Computed values

Mo2S3Te (P3m1); GGA-PBE (remark: doubtful: it includes the strain energy of another functional's geometry); formation energy from the elements: -0.6 eV atom⁻¹
w-BN (P63mc), -1% biaxial strain in the (10-10) plane; GGA-PBE; computed direct band gap: 8.191 eV [observed: BN (hexagonal (layered), P63/mmc): smallest direct gap 6.42 eV (film, 300 K, photocurrent excitation spectroscopy)]
copper(II) sulfide (F-43m); GGA-PBE; computed bandgap energy: 0.0 eV
PdCoFe2 (P4/mmm), -0.5% (001) biaxial strain; GGA-PBEsol; magnetic moment per atom: 1.9 μB per atom
ZrGe3O8 (C222), +1% (001) biaxial strain; rigid-ion Morse (force field); V/N: 11 Å3/atom
ordered GeS0.25Se0.75 (P4/mmm); DFT-LDA (remark: without LO-TO splitting); ω_max(Γ): 199 cm⁻¹
CoCuSr4N4 (C2/m), -0.5% (001) biaxial strain; r²SCAN; lattice parameter a: 13.05 Å; unit cell dimension b: 3.814 Å; unit-cell parameter c: 7.623 Å; ρ_calc: 4.843 g/cm3; nearest-neighbor distance averaged over all atoms: 2.082 Å; shortest center-to-vertex distance in the Co coordination polyhedron: 1.668 Å
ordered Si0.125Ge0.875 (Pmm2), sheared by +0.75% between the [100] and [010] axes; GFN1-xTB (tight binding) (remark: doubtful: the gap is so narrow that the bands may be crossed or inverted); computed direct band gap: 0.081 eV
ZnMgSSe (P3m1), (0001) biaxial strain, ε∥ = +3%, ε⊥ = 0; GGA-PBE; static dielectric constant: 10
La2NiAlO6 (C2/m); GGA-PBE; largest local spin magnetic moment μ_spin: 0.783 μ_B
MgZnO2 (P3m1), at 10 GPa; r²SCAN (remark: without LO-TO splitting); ω_max(Γ): 606 cm⁻¹
Zr2O3S (Pmm2), +1% (001) biaxial strain; GGA-PBE; first-shell S bond distance (max.): 2.772 Å; strain component in the direction normal to (001): -1.292 %
SnZr2HfO8 (Pmm2); MACE-MPA-0 (machine-learned potential) (remark: without LO-TO splitting); ω_max(Γ): 647 cm⁻¹
Sr2CP2Cl2 (C2/m), -3% (001) biaxial strain; DFT-LDA; effective mass of electrons: 1.21 m₀
KScHf2O6 (Amm2); r2SCAN+D3(BJ) (remark: doubtful); effective mass of electrons: 2.24 m₀
silver selenide (Fm-3m), -1.2% (001) biaxial strain; GGA-PBE; ρ_calc: 7.335 g/cm3; nearest-neighbor distance averaged over all atoms: 2.789 Å; shortest center-to-vertex distance in the Ag coordination polyhedron: 2.789 Å; first-shell Ag bond distance (max.): 2.789 Å; strain component in the direction normal to (001): 2.312 % [observed: unstrained Ag2Se (α, orthorhombic, P212121): density 8.24 g/cm³ (X-ray)]